First-principles data

Q: What does WC give for zincblende BiGa?
A: The volume is 32.4 Å³ per atom.

Task: estimate the PBE result for Ni2BaP2 (space group I4/mmm).
Answer: volume 18.7 Å³ per atom

Q: What does LDA give for MoW2GeSi5 (space group Fmm2)?
A: The volume is 13.4 Å³ per atom.

Q: What does PBEsol+U give for ordered Ag3CrO4Br0.5Cl0.5 (space group P4mm)?
A: The volume is 15.8 Å³ per atom.

Q: What does PBEsol give for ordered Mg0.25Cd0.5Zn0.25Te0.25S0.75 (space group P1)?
A: The volume is 24.8 Å³ per atom.

Q: What does MACE-MPA-0+D3(BJ) (machine-learned potential) give for ordered LiTa0.75Nb0.25O3 (space group R3)?
A: The volume is 10.6 Å³ per atom.

Task: estimate the vdW-DF-cx result for BeSiAs2 (space group R3m).
Answer: volume 19.2 Å³ per atom

Q: What does PBEsol give for Fe2O3 (space group R-3c)?
A: The volume is 8.5 Å³ per atom.
In the lab, Fe2O3 (C2/c) shows a volume of 10.07 Å³/atom (293 K, diffraction).

Task: estimate the PET-MAD-S 1.6+D3(BJ) (machine-learned potential) result for ordered Sb2S0.5Se0.5Te2 (space group Cm).
Answer: volume 30.2 Å³ per atom

Task: estimate the PBEsol result for ZnAl (space group Pmma).
Answer: volume 15.5 Å³ per atom

Q: What does PET-MAD-S 1.6 (machine-learned potential) give for wurtzite AlN?
A: The volume is 10.4 Å³ per atom.
As measured, AlN (P63mc) has a volume of 10.43 Å³/atom (diffraction).

Q: What does PET-OMat-S (machine-learned potential) give for Si6GeC5 (space group C2)?
A: The volume is 12.2 Å³ per atom.

Q: What does r2SCAN+D3(BJ) give for CuLiS (space group P63/mmc)?
A: The volume is 14.2 Å³ per atom.

Q: What does PBE+D3(BJ) give for NaGaBr4 (space group Cmcm)?
A: The volume is 32.8 Å³ per atom.

Q: What does MACE-MPA-0 (machine-learned potential) give for FeCo2Pt (space group Pmmm)?
A: The volume is 12.6 Å³ per atom.

Q: What does PET-OMat-S (machine-learned potential) give for NbVCN (space group P3m1)?
A: The volume is 10.2 Å³ per atom.

Q: What does r²SCAN give for Al2ScInO6 (space group Cm)?
A: The volume is 10.8 Å³ per atom.

Task: estimate the r²SCAN result for CSi3 (space group P3m1).
Answer: volume 14.7 Å³ per atom

Q: What does GFN1-xTB (tight binding) give for MoZrS4 (space group Cm) (remark: doubtful: it relaxed to a cell whose proportions differ from the given one's by over 8%)?
A: The volume is 19.3 Å³ per atom.

Q: What does PBEsol give for WZrN2O2 (space group Pc)?
A: The volume is 10.9 Å³ per atom.

Q: What does r2SCAN+rVV10 give for WTaC (space group P3m1)?
A: The volume is 13.0 Å³ per atom.

Task: estimate the BLYP+D3 result for Rb2Mg2Br3I3 (space group P-6m2).
Answer: volume 37.5 Å³ per atom

Q: What does PBEsol give for Li2Ca (space group I41/amd)?
A: The volume is 27.1 Å³ per atom.
When Li2Ca (Fd-3m) is measured, the volume is 28.94 Å³/atom (diffraction).

Task: estimate the PBE result for VNb3O8 (space group C222).
Answer: volume 11.7 Å³ per atom

Task: estimate the r²SCAN result for rocksalt YS.
Answer: volume 21.1 Å³ per atom
Experimentally, it has a volume of 20.65 Å³/atom (diffraction).

Task: estimate the MACE-MPA-0 (machine-learned potential) result for C54 TiGe2.
Answer: volume 16.0 Å³ per atom
Measurements on it find a volume of 15.97 Å³/atom (diffraction).

Q: What does rigid-ion Morse (force field) give for ordered Mg0.25Zn0.75Sn0.5Si0.5O3 (space group R3)?
A: The volume is 10.2 Å³ per atom.

Task: estimate the r2SCAN+D4 result for AgK (space group P4/mmm).
Answer: volume 32.5 Å³ per atom

Task: estimate the PET-OMat-S (machine-learned potential) result for ordered Mg3SbP0.5As0.5 (space group C2/m).
Answer: volume 25.9 Å³ per atom

Q: What does MACE-MPA-0 (machine-learned potential) give for zincblende GaAs (space group F-43m)?
A: The volume is 23.6 Å³ per atom.
In experiments on it, the volume is 22.59 Å³/atom (diffraction).

Task: estimate the PBEsol result for WTi3 (space group Fm-3m).
Answer: volume 15.9 Å³ per atom

Task: estimate the PBEsol+SOC result for Te-I.
Answer: volume 32.2 Å³ per atom
Experimentally, it has a volume of 34.00 Å³/atom (diffraction).